Q: What does DFT (LDA) give for YSc2N3 in P-3m1 (biaxially strained by +1% in the (10-10) plane)?
A: The near-Fermi-level density of states (DOS, window half-width ≈ 0.2 eV) is 0.030 states/eV per atom.

Experiment gives Pt3Sn (Pm-3m) a volume of 16.00 Å³/atom (diffraction).
Task: estimate the SCAN result for Cu3Au-type Pt3Sn.
Answer: volume per atom 15.8 Å^3/atom

Task: estimate the DFT (r2SCAN) result for ZrHfO4 in P21 (remark: doubtful).
Answer: hole conductivity effective mass (directional harmonic mean) 2.553 mₑ

Q: What does PET-MAD-S 1.6 (machine-learned potential) give for TiHfSi in P63/mmc?
A: The bulk modulus K is 127 GPa.

Q: What does rev-vdW-DF2 give for MoVSeTe3 in P3m1?
A: The net spin moment is 0.13 μB/atom.

Q: What does DFT (r2SCAN) give for Cr9Cu3O16 in C2?
A: The net spin moment is 0.95 μB/atom.

In the lab, unstrained Nb5N6 (P63/mcm) shows a volume of 11.02 Å³/atom (diffraction).
Q: What does DFT-PBEsol give for Nb5N6 in P63/mcm (+1.2% uniaxial strain along [11-20])?
A: The volume per atom is 10.9 Å^3/atom.

Task: estimate the DFT (LDA) result for In2CS in R3m (biaxially strained by -1% in the (0001) plane).
Answer: energy difference ΔE with respect to the unstrained lattice 2.502 meV atom⁻¹ and average in-plane stress (σxx + σyy)/2 (tensile > 0) -2.027 GPa

Experimentally, InAgTe2 (I-42d) has a highest zone-centre phonon of 168 cm⁻¹ (far-infrared reflectivity).
Task: estimate the PET-OMat-S (machine-learned potential) result for InAgTe2 in P-421m (remark: without LO-TO splitting).
Answer: ω_max(Γ) 133 1/cm

Q: What does DFT-PBEsol give for ScInSe3 in I-4m2 (+1.5% biaxial strain in the (001) plane)?
A: The lattice constant a is 3.928 Å, the lattice constant c is 17.10 Å, the mass density is 4.993 g/cm3, the avg. NN distance rNN is 2.616 Å, the smallest first-neighbour distance of indium is 2.552 Å and the maximum first-shell bond length around indium is 2.552 Å.

Task: estimate the DFT-PBE result for ordered Ga0.75Al0.25P0.75Sb0.25 in Amm2.
Answer: GH 41.52 GPa, VRH-averaged elastic modulus E 102.7 GPa, Poisson's ratio from the Hill-averaged bulk and shear moduli 0.237, HV (empirical estimate) 6.269 GPa, isotropic aggregate VP 5.447 km s⁻¹ and polycrystalline shear wave velocity 3.199 km s⁻¹

Q: What does DFT-PBEsol give for a sheet of VCrCl6 (uniaxial strain of +0.5% in the sheet plane, transverse to the shortest primitive vector)?
A: The vacuum work function is 5.77 eV.

Task: estimate the MACE-MPA-0 (machine-learned potential) result for WTaC2 in P4/mmm.
Answer: C44 120.3 GPa, Poisson's ratio from the Hill-averaged bulk and shear moduli 0.322, isotropic aggregate VP 6.386 km s⁻¹, polycrystalline shear wave velocity 3.272 km s⁻¹ and Debye temperature from elastic constants 493.6 K

Q: What does DFT-PBEsol give for TaTi3Si3Ge in Pmm2 (biaxially strained by +1.2% in the (001) plane)?
A: The maximum first-shell bond length around silicon is 2.961 Å and the lattice strain perpendicular to the (001) planes is -1.201 %.

Q: What does PET-OMAD-S (machine-learned potential) give for Sn5Si7 in P3m1 (biaxially strained by -0.8% in the (10-10) plane)?
A: The energy difference ΔE with respect to the unstrained lattice is 1.074 meV atom⁻¹ and the average in-plane stress (σxx + σyy)/2 (tensile > 0) is -0.859 GPa.

Task: estimate the PBE+D3(BJ) result for ZrSnS3Se in P3m1.
Answer: calculated minimum direct band gap 1.257 eV

Task: estimate the DFT-PBEsol result for La2BiO2 in I4/mmm.
Answer: E_form -2.76 eV per atom

Experiment gives NbIr (P4/mmm) a volume of 15.67 Å³/atom (diffraction).
Task: estimate the DFT-PBE result for CuAu-type NbIr.
Answer: volume per atom 16.0 Å^3/atom

Task: estimate the DFT-PBE result for NaTl-type LiIn (fixed LiCd cell) (remark: without LO-TO splitting).
Answer: ω_max(Γ) 294 1/cm

Task: estimate the AM05 result for KScCo2O6 in P4/mmm (remark: doubtful: it includes the strain energy of another functional's geometry).
Answer: E_form -1.50 eV per atom

Q: What does hybrid DFT (HSE06) give for ordered Sn0.5Si0.5O2 in P2?
A: The calculated band gap is 4.01 eV.

Task: estimate the PET-OMat-S (machine-learned potential) result for Cs5Sr2Bi3 in I4/mmm.
Answer: E_form -0.51 eV per atom

Q: What does WC give for MgSnN2 in P3m1 (biaxially strained by -3% in the (0001) plane)?
A: The softest optical mode frequency at q = 0 (negative if unstable) is 113.8 1/cm.

Q: What does DFT-PBEsol give for Ni8CO in P4/mmm (uniaxial strain ε = +2% along [001])?
A: The near-Fermi-level density of states (DOS, window half-width ≈ 0.2 eV) is 1.360 states/eV per atom, the spin polarisation near the Fermi level is -43.28 %, the maximum spin magnetic moment on a single atom is 0.654 Bohr magnetons, the energy difference ΔE with respect to the unstrained lattice is 3.755 meV atom⁻¹ and the uniaxial tensile stress (negative in compression) is 5.671 GPa.

Q: What does PBE+U give for Fe2HgF6 in P42/mnm?
A: The lattice constant a is 4.972 Å and the lattice constant c is 10.38 Å.

Experiment gives unstrained WO2Cl2 (Cc) a band gap of 2.8 eV (UV-vis diffuse reflectance).
Task: estimate the rev-vdW-DF2 result for WO2Cl2 in Pmc21 (-3% [100] uniaxial strain, lateral dimensions fixed).
Answer: calculated minimum direct band gap 1.920 eV

Q: What does GFN1-xTB (tight binding) give for Sn2PbSi5 in Cmm2 (remark: without LO-TO splitting)?
A: The ω_max(Γ) is 438 1/cm.

Task: estimate the DFT-PBEsol result for Rh in Fm-3m (at 3 GPa).
Answer: near-Fermi-level density of states (DOS, window half-width ≈ 0.2 eV) 1.249 states/eV per atom and avg. Fermi velocity vF 6.285 10⁵ m/s

Q: What does PBE+D3(BJ) give for SnPtS4 in P3m1 (remark: without LO-TO splitting)?
A: The ω_max(Γ) is 353 1/cm.

Q: What does SevenNet-0 (machine-learned potential) give for Hf5N5O2 in C2/m?
A: The E_form is -2.15 eV per atom.

Q: What does HSE06@PBE give for Al8As7Sb in Pm (-1% biaxial strain in the (001) plane)?
A: The calculated minimum direct band gap is 1.928 eV.

Task: estimate the SevenNet-l3i5 (machine-learned potential) result for Y3InGaN5 in R3m.
Answer: C44 73.49 GPa, Poisson's ratio from the Hill-averaged bulk and shear moduli 0.333, isotropic aggregate VP 6.476 km s⁻¹, polycrystalline shear wave velocity 3.239 km s⁻¹ and Debye temperature from elastic constants 455.1 K